{"compound": "NaLiAgAs", "space_group": "F-43m", "method": "GGA-PBEsol", "calculated band gap [eV]": 0.00}
{"compound": "SrAl2SnO6", "space_group": "R3", "method": "GGA-PBEsol", "mean electron mass [electron masses]": 0.36}
{"compound": "magnesium metasilicate", "space_group": "Ibam", "method": "TASK", "mean electron mass [electron masses]": 0.53}
{"compound": "Ca₄Pt", "space_group": "Pm3̄m", "method": "HISS", "lowest optical phonon at the zone centre (negative if imaginary) [cm⁻¹]": 54.63}
{"compound": "BaSr₂Tl₃S₃Cl₃", "space_group": "Cm", "system": "under biaxial strain of +2% in the (001) plane, other dimensions fixed", "method": "HSE06 hybrid DFT", "calculated band gap [eV]": 3.33}
{"compound": "ordered MgS₀.₆Se₀.₂Te₀.₂", "space_group": "Imm2", "system": "under +6.75% shear between [100] and [010]", "method": "r2SCAN meta-GGA", "energy relative to the unstrained cell [meV/atom]": 4.424, "shear stress [GPa]": 0.834}
{"compound": "Pt2B", "space_group": "P63/mmc", "system": "+0.75% biaxial strain in the (0001) plane", "method": "PET-OMat-S (machine-learned potential)", "volume [Å³ per atom]": 13.1}
{"compound": "AgBiF₄", "space_group": "I4₁/amd", "method": "CAM-B3LYP", "volume [Å³ per atom]": 15.4}
{"compound": "Hf₂ZnN", "space_group": "P6₃/mmc", "system": "3 GPa", "method": "HSE06 hybrid DFT", "calculated band gap [eV]": 0.00}
{"compound": "Ti₃Ir₂Si₃", "space_group": "P6̄2m", "system": "in the unit cell of Ti₃Ir₂Ge₃", "method": "LDA+SOC", "calculated band gap [eV]": 0.00}
{"compound": "silver(II) sulfate", "space_group": "P1̄", "system": "under biaxial strain of -1.5% in the (010) plane", "method": "PET-OMAD-S (machine-learned potential)", "lowest optical phonon at the zone centre (negative if imaginary) [cm⁻¹]": 63.41}
{"compound": "Ag2ZnSnSTe3", "space_group": "Cm", "method": "GGA-PBEsol", "remark": "without LO-TO splitting", "top optical phonon [cm⁻¹]": 279}
{"compound": "SrGaP", "space_group": "P3m1", "method": "PET-OMAD-S (machine-learned potential)", "shear modulus (Hill average) [GPa]": 26.29, "Young's modulus (Hill average) [GPa]": 66.26, "elastic constant C11 [GPa]": 84.77, "elastic constant C12 [GPa]": 26.77, "elastic constant C13 [GPa]": 32.58, "elastic constant C33 [GPa]": 63.27}
{"compound": "AgIn₂", "space_group": "Fm3̄m", "method": "HSE06 hybrid DFT", "volume [Å³ per atom]": 24.5, "measured": "AgIn2 (I4/mcm): volume = 22.17 Å³/atom (diffraction)"}
{"compound": "Au₂MgSiO₄", "space_group": "C2/m", "method": "GGA-PBEsol", "energy of formation [eV per atom]": -1.69}
{"compound": "ordered Cd₀.₇₅Hg₀.₂₅Te", "space_group": "R3m", "system": "1 GPa", "method": "HSE12", "volume [Å³ per atom]": 34.3}